DFT results

monoclinic HfPt<sub>2</sub>SSe<sub>5</sub> [Cm] was studied in PET-OMat-S+D3(BJ) (machine-learned potential), where its energy of formation equals -0.70 eV per atom.
Within GGA-PBEsol, N substituting for O (next to 1 W) in WMoO6 [P4cc] (1 in 24) is found to have a theoretical widest gap near the Fermi level of 0.277 eV and a theoretical gap between filled and empty levels of 0.000 eV.
Within GGA-PBE, a (001) thin film of TiSi (thickness of about 10 Å, with substitution of the outermost Si by Pt) is found to have a theoretical band gap of 0.00 eV.
Within LAK, rhombohedral Pb<sub>2</sub>SeTe [R-3m] is found to have a theoretical band gap of 1.17 eV. In experiments on PbSe0.5Te0.5 (alloy, Fm-3m), the band gap is 0.3 eV (300 K, optical gap).
Within rev-vdW-DF2, a 2D sheet of tetragonal FeTe (thickness of 3 layers) is found to have a net moment of 0.98 μB per atom.
rhombohedral CdZn<sub>4</sub>S<sub>4</sub>Te [R3m] was studied in GGA-PBE, where its energy of formation equals -0.65 eV per atom.
Within PET-OMat-S (machine-learned potential), orthorhombic Sc<sub>2</sub>GaN<sub>3</sub> [Immm] is found to have a bulk modulus of 194 GPa.
A neutral Ge vacancy in AuGaGeTe4 [I-4] (35-atom cell, from the pure elements) was studied in SevenNet-l3i5 (machine-learned potential), where its defect formation energy equals 1.27 eV.
Within SevenNet-0 (machine-learned potential), neutral fluorine in an interstitial position (F<sub>i</sub>) in monoclinic Si<sub>5</sub>GeN<sub>8</sub> [Pm] (28-atom supercell, elemental reference states) is found to have a defect formation energy of -0.64 eV.
Within DFT-LDA, monoclinic AlGa<sub>3</sub>Te<sub>2</sub>Se<sub>2</sub> [Cm] (remark: doubtful: it includes the strain energy of another functional's geometry) is found to have an energy of formation of -0.44 eV per atom.
tetragonal LaSbTe [P4/nmm] was studied in optB88-vdW (remark: doubtful), where its density of states within about 0.4 eV of the Fermi level equals 0.226 states/eV per atom.
Within r²SCAN, Cl substituting for Se (site 3 of 6) in HgZn5Se6 [Pm] (8.33% Cl) is found to have a theoretical widest gap near the Fermi level of 0.884 eV and a theoretical gap between filled and empty levels of 0.000 eV.
A (110)-oriented surface of orthorhombic TiGeSi [F222] (thickness t = 6.4 Å) was studied in GGA-PBE, where its surface energy equals 1.52 J/m².
Within GGA-PBEsol, the (001) surface of rock-salt TiN [Fm-3m] (10.5 Å film) is found to have a density of states within about 0.2 eV of the Fermi level of 0.417 states/eV per atom.
Ge substituting for Sb (site 1 of 2) in Ga3SbAs2 [P3m1] (12.5% Ge) was studied in GGA-PBEsol (remark: doubtful), where its net spin moment of the cell equals 0.325 μB and its largest spin moment on one atom equals 0.023 μB.
Within SevenNet-0+D3(BJ) (machine-learned potential), a 2D sheet of monoclinic Sn<sub>3</sub>GeSSe<sub>7</sub> [Pm] (1 ML) is found to have an energy of formation of -0.31 eV per atom.